First-principles data

r²SCAN predicts that CrMn₆GaN₂ in #123 has a Cr 3d PDOS at EF (states/eV/Cr atom) of 0.17, a Mn 3d PDOS at EF (states/eV/Mn atom) of 0.37, a Ga 4s PDOS at EF (states/eV/Ga atom) of 0.024, a Ga 4p PDOS at EF (states/eV/Ga atom) of 0.35 and a N 2p PDOS at EF (states/eV/N atom) of 0.056.
r²SCAN gives V₄Mo in #166 an ωp of 5.20 eV, a Fermi-surface rms average of vF of 3.42 ×10⁵ m/s, an electrical resistivity times electron MFP of 6.87 ×10⁻¹⁶ Ω m², a lowest free-carrier plasma energy of 4.69 eV, a ħω_p (max) of 5.44 eV and a resistivity–mean free path product along the best axis of 6.05 ×10⁻¹⁶ Ω m².
r²SCAN gives AgZn₄Al₅ in #12 an enthalpy of formation of 0.05 eV/atom.
HSE06 predicts that MgCoGe₂O₆ in #14 has a largest sphere-integrated Co moment magnitude of 2.62 μB.
r²SCAN gives RhGa₅ in #140 a bulk elastic modulus of 97 GPa.
r²SCAN gives Y₂Pd₄ZnAl₃ in #115 a stiffness coefficient c11 of 113 GPa, a stiffness coefficient c12 of 102 GPa, a stiffness coefficient c13 of 116 GPa, a stiffness coefficient c33 of 127 GPa, a stiffness coefficient c44 of 36.5 GPa and a stiffness coefficient c66 of 19.0 GPa.
r2SCAN+rVV10 gives C₂₀H₁₈N₄O₁₅P₂V₄ in #2 a phosphorus electric field gradient (Vzz) of -3.21 ×10²¹ V/m² and an electric field gradient asymmetry η at the phosphorus nucleus of 0.78.
r²SCAN predicts that LaRh₂GaGe in #107 has an ε2^inter(3 eV) of 9.2 and an ε2^inter(5 eV) of 8.8.
r²SCAN gives Sr₇Ge₆ in #62 a mean Bader atomic volume of strontium of 22.0 Å^3 and a mean Bader atomic volume of germanium of 40.1 Å^3.
r2SCAN+rVV10 predicts that Y₅CTe₄ in #79 has an enthalpy of formation of -1.36 eV/atom.
r2SCAN+rVV10 predicts that NaLa₂CuS₄ in #63 has an enthalpy of formation of -1.86 eV/atom.
r2SCAN+rVV10 predicts that BaCeAgSeS₂ in #63 has a ΔE_hull of 12 meV per atom, an energy of cohesion of 4.96 eV/atom and a crystallographic density Dx of 5.46 g/cm^3.
r2SCAN+rVV10 gives AgGe₄Te₅ in #139 a mean net atomic charge of Ag from Bader analysis of 0.20 e, a mean net atomic charge of Ge from Bader analysis of 0.41 e and a mean net atomic charge of Te from Bader analysis of -0.37 e.
r²SCAN predicts that GdThPd2 in Amm2 has a net spin moment of 1.88 μB/atom.
r²SCAN predicts that MgPtZn2 in I4/mmm has an electron occupation of the 5d subshell per platinum atom of 9.4, a DOS-weighted average of E − EF over occupied Pt 5d states of -3.63 eV, an electron occupation of the 3d subshell per zinc atom of 10 and a DOS-weighted average of E − EF over occupied Zn 3d states of -7.71 eV.
r²SCAN gives Ni₂Cu₂AuZn₂ in #12 a volume of 12.5 A^3/atom.
HSE06 predicts that MgCoTi(PO4)3 in R3c has a computed direct band gap of 3.04 eV.
r²SCAN predicts that LaPtGa₂Si in #107 has a ratio of absorption cross-section to particle volume for a small sphere suspended in water at wavelengths of 400 to 700 nm of 15 μm²/μm³ and a ratio of absorption cross-section to particle volume for a small sphere suspended in water at wavelengths of 700 to 1350 nm of 5.1 μm²/μm³.
r2SCAN+U+rVV10 predicts that PaVCl₆ in #12 has an effective density of states for holes at T = 300 K of 2.8e+21 per cm³, an energy offset ΔE to the next same-spin valence band of 0.77 eV and a separation of the valence-band edges of the two spin channels of 2.82 eV.
r²SCAN predicts that Hf5Ga6 in Cmmm has an electron occupation of the 5d subshell per hafnium atom of 3.0, a DOS-weighted average of E − EF over occupied Hf 5d states of -1.90 eV, an electron occupation of the 4s subshell per gallium atom of 1.0, a DOS-weighted average of E − EF over occupied Ga 4s states of -7.24 eV, an electron occupation of the 4p subshell per gallium atom of 2.4 and a DOS-weighted average of E − EF over occupied Ga 4p states of -3.12 eV.
r²SCAN gives CrRh₄IrGa₂ in #123 a mean Bader atomic volume of chromium of 9.7 Å^3, a mean Bader atomic volume of rhodium of 15.3 Å^3, a mean Bader atomic volume of iridium of 16.6 Å^3 and a mean Bader atomic volume of gallium of 11.0 Å^3.
r²SCAN gives Y₂MnAgC in #123 a silver electric field gradient (Vzz) of 2.08 ×10²¹ V/m², an electric field gradient asymmetry η at the silver nucleus of 0.00, a carbon electric field gradient (Vzz) of -1.02 ×10²¹ V/m² and an electric field gradient asymmetry η at the carbon nucleus of 0.00.
r2SCAN+rVV10 predicts that Rb₄TlBr₅ in #87 has an energy separation ΔE to the next valence band of 0.87 eV.
r2SCAN+U shifted to the HSE06 gap gives TlZnMoF6 in Imma a refractive index na at 589 nm of 1.68, a nb(589 nm) of 1.68 and a refractive index n in the crystallographic c direction at λ = 589 nm of 1.66.
HSE06 gives Ag2IrF6 in P42/mnm a computed direct band gap of 1.82 eV.
r²SCAN predicts that LaMgAgGe₂ in #119 has a ratio of absorption cross-section to particle volume for a small sphere suspended in water at wavelengths of 400 to 700 nm of 13 μm²/μm³ and a ratio of absorption cross-section to particle volume for a small sphere suspended in water at wavelengths of 700 to 1350 nm of 7.0 μm²/μm³.
r²SCAN predicts that VNi₇ in #187 has a net spin moment of 0.18 μB/atom.
r²SCAN gives Y₃PdSi₃ in #44 a mean net atomic charge of Y from Bader analysis of 1.63 e, a mean net atomic charge of Pd from Bader analysis of -1.45 e and a mean net atomic charge of Si from Bader analysis of -1.15 e.
r2SCAN+rVV10 gives Ba₁₀Bi₄O₃ in #139 a CIELAB lightness L* of 63, a CIELAB red-green coordinate a* of -3, a CIELAB b* of -4 and a chroma C* of 5.
r²SCAN predicts that Ba₄SrPa₃O₁₂ in #229 has a Re εr at 633 nm wavelength of 4.3 and an imaginary dielectric function ε2(633 nm) of 0.20.
r²SCAN gives Pb2SiO4 in C2/c a volume of 16.1 A^3/atom. In experiments on Pb2SiO4 (C2), the volume is 16.01 Å³/atom (diffraction).
r2SCAN+rVV10 gives C₁₂H₂₄CuN₁₀O₈ in #2 a net spin moment of 0.02 μB/atom.